DFT results

PBEsol run on NbAl4 in R-3m finished: near-Fermi-level density of states (DOS, window half-width ≈ 0.2 eV) = 0.550 states/eV per atom, intraband plasma frequency ωp (isotropic average) = 6.809 eV, unscreened plasma energy in the basal plane = 7.353 eV, Drude plasma energy ħω_p along the c axis = 5.563 eV, mean ρ0 × λ over crystal directions = 7.898 10⁻¹⁶ Ω m², ρ0λ within the basal plane = 7.148 10⁻¹⁶ Ω m²
HISS+SOC run on HfWTi2Si4 in Pm finished: near-Fermi-level density of states (DOS, window half-width ≈ 0.2 eV) = 0.346 states/eV per atom
HSE06 run on GaBiSe4 in Cmmm (remark: doubtful: it relaxed to a cell whose proportions differ from the given one's by over 8%) finished: near-Fermi-level density of states (DOS, window half-width ≈ 0.2 eV) = 0.538 states/eV per atom
PBEsol run on CsCl-type iron monosilicide, at 3 GPa finished: near-Fermi-level density of states (DOS, window half-width ≈ 0.2 eV) = 0.359 states/eV per atom, average Fermi velocity = 1.856 10⁵ m/s, Hill shear modulus = 131.4 GPa, Young's modulus E in the Hill approximation = 339.9 GPa, C11 = 485.9 GPa, C12 = 168.7 GPa [observed: FeSi (P213) at ambient pressure: shear modulus 116.5 GPa (ultrasonic interferometry with synchrotron X-rays), Young's modulus 312 GPa (polycrystal, 273 K, flexural resonance)]
MS1 run on 1T-platinum diselenide in P-3m1, +1.5% strain along [11-20], no Poisson relaxation finished: near-Fermi-level density of states (DOS, window half-width ≈ 0.2 eV) = 0.121 states/eV per atom
vdW-DF3-opt2 run on VMo3 in P4/mmm finished: near-Fermi-level density of states (DOS, window half-width ≈ 0.2 eV) = 0.508 states/eV per atom, average Fermi velocity = 6.754 10⁵ m/s
LDA run on LaAg2Al2 in I4/mmm, biaxially strained by +1.5% in the (110) plane, cell otherwise fixed finished: near-Fermi-level density of states (DOS, window half-width ≈ 0.2 eV) = 0.660 states/eV per atom, strain energy Es = 5.508 meV atom⁻¹, avg. in-plane stress (+ = tension) = 2.802 GPa
HISS run on HfPb in Cmcm finished: near-Fermi-level density of states (DOS, window half-width ≈ 0.2 eV) = 0.398 states/eV per atom, average Fermi velocity = 4.044 10⁵ m/s
HSE06 run on MnGaO3 in P63/mmc (remark: doubtful: the run may have ended in a false, metastable or unconverged electronic or spin state) finished: near-Fermi-level density of states (DOS, window half-width ≈ 0.2 eV) = 0.142 states/eV per atom, spin polarization near the Fermi level = 100 %
HISS+SOC run on TaCu2 in I4/mmm finished: near-Fermi-level density of states (DOS, window half-width ≈ 0.2 eV) = 0.627 states/eV per atom, average Fermi velocity = 6.095 10⁵ m/s
r2SCAN run on CoCu3 in R-3m, on the lattice of CoPt3 finished: near-Fermi-level density of states (DOS, window half-width ≈ 0.2 eV) = 0.457 states/eV per atom, average Fermi velocity = 6.059 10⁵ m/s, spin polarization near the Fermi level = -30.44 %, maximum local spin moment = 2.147 Bohr magnetons
PBEsol run on AuSn in P2_1/m finished: near-Fermi-level density of states (DOS, window half-width ≈ 0.2 eV) = 0.426 states/eV per atom, average Fermi velocity = 9.679 10⁵ m/s
SCAN+rVV10 run on CaO4 in P2/m finished: near-Fermi-level density of states (DOS, window half-width ≈ 0.2 eV) = 0.857 states/eV per atom
PBEsol run on LaGa2Ge2 in I4/mmm finished: near-Fermi-level density of states (DOS, window half-width ≈ 0.2 eV) = 0.368 states/eV per atom, C11 = 110.3 GPa, C12 = 74.88 GPa, C13 = 35.38 GPa, C33 = 158.2 GPa, C44 = 28.49 GPa
WC run on Ta3TiN2 in P3m1 finished: near-Fermi-level density of states (DOS, window half-width ≈ 0.2 eV) = 0.414 states/eV per atom
vdW-DF3-opt1 run on MoPd in Pmma finished: near-Fermi-level density of states (DOS, window half-width ≈ 0.2 eV) = 0.830 states/eV per atom, average Fermi velocity = 3.710 10⁵ m/s
MGGAC run on Au2GeSTe2 in P3m1 finished: near-Fermi-level density of states (DOS, window half-width ≈ 0.2 eV) = 0.496 states/eV per atom
LDA run on Mn2CoGa in F-43m (remark: doubtful) finished: near-Fermi-level density of states (DOS, window half-width ≈ 0.2 eV) = 0.312 states/eV per atom, average Fermi velocity = 1.730 10⁵ m/s, spin polarization near the Fermi level = 67.89 %, maximum local spin moment = 2.208 Bohr magnetons
r2SCAN run on isoferroplatinum (FePt3), ε_biax = -1.6% in the (001) plane (remark: not the ground state) finished: near-Fermi-level density of states (DOS, window half-width ≈ 0.2 eV) = 0.711 states/eV per atom, average Fermi velocity = 4.312 10⁵ m/s, spin polarization near the Fermi level = -25.85 %, maximum local spin moment = 3.557 Bohr magnetons, strain energy Es = 6.626 meV atom⁻¹, avg. in-plane stress (+ = tension) = -4.968 GPa [observed: unstrained FePt3 (Cu3Au type, Pm-3m): ordered moment 3.3 μB (for Fe, atomically ordered, neutron diffraction)]
r2SCAN run on Mo2Ru3Ag2Rh in Amm2, using the Mo2Ru3Ir2Rh cell parameters finished: near-Fermi-level density of states (DOS, window half-width ≈ 0.2 eV) = 0.662 states/eV per atom
N12 run on Pd2PtAu in P4/mmm finished: near-Fermi-level density of states (DOS, window half-width ≈ 0.2 eV) = 1.568 states/eV per atom, average Fermi velocity = 2.502 10⁵ m/s
MS-PBEl run on Pd3In in Pmm2 finished: near-Fermi-level density of states (DOS, window half-width ≈ 0.2 eV) = 0.518 states/eV per atom, average Fermi velocity = 4.181 10⁵ m/s
r2SCAN+rVV10 run on ScZr4Mg in Cmmm finished: near-Fermi-level density of states (DOS, window half-width ≈ 0.2 eV) = 1.169 states/eV per atom
LDA run on TiAlSi in P-62m, using the ScAlSi cell parameters finished: near-Fermi-level density of states (DOS, window half-width ≈ 0.2 eV) = 0.881 states/eV per atom
OFR2 run on ZrNbSb in I4/mmm finished: near-Fermi-level density of states (DOS, window half-width ≈ 0.2 eV) = 0.556 states/eV per atom
LDA run on titanium arsenide in P6_3/mmc, [11-20] axis strained uniaxially by +4.5% finished: near-Fermi-level density of states (DOS, window half-width ≈ 0.2 eV) = 0.450 states/eV per atom, strain energy Es = 15.24 meV atom⁻¹, uniaxial stress (tension positive) = 6.548 GPa
LAK run on Cu2Al3 in P-3m1 finished: near-Fermi-level density of states (DOS, window half-width ≈ 0.2 eV) = 0.220 states/eV per atom
vdW-DF3-opt2 run on CTe in P2_13 (remark: doubtful) finished: near-Fermi-level density of states (DOS, window half-width ≈ 0.2 eV) = 0.346 states/eV per atom
LAK run on Ta2WMoAs4 in Amm2, using the Ta2WMoP4 cell parameters finished: near-Fermi-level density of states (DOS, window half-width ≈ 0.2 eV) = 0.336 states/eV per atom
r2SCAN+rVV10 run on V2MnFeRu4 in I4/mmm finished: near-Fermi-level density of states (DOS, window half-width ≈ 0.2 eV) = 0.649 states/eV per atom, spin polarization near the Fermi level = 8.53 %, maximum local spin moment = 3.517 Bohr magnetons
r2SCAN+rVV10 run on VPd3 in Pm-3m, ε_biax = +2.4% in the (111) plane (remark: not the ground state) finished: near-Fermi-level density of states (DOS, window half-width ≈ 0.2 eV) = 1.245 states/eV per atom, average Fermi velocity = 2.359 10⁵ m/s, spin polarization near the Fermi level = 76.69 %, maximum local spin moment = 1.725 Bohr magnetons
r2SCAN+rVV10 run on Ta4CoSi in I422, +0.8% uniaxial strain along [110] finished: near-Fermi-level density of states (DOS, window half-width ≈ 0.2 eV) = 0.856 states/eV per atom, strain energy Es = 1.034 meV atom⁻¹, uniaxial stress (tension positive) = 2.535 GPa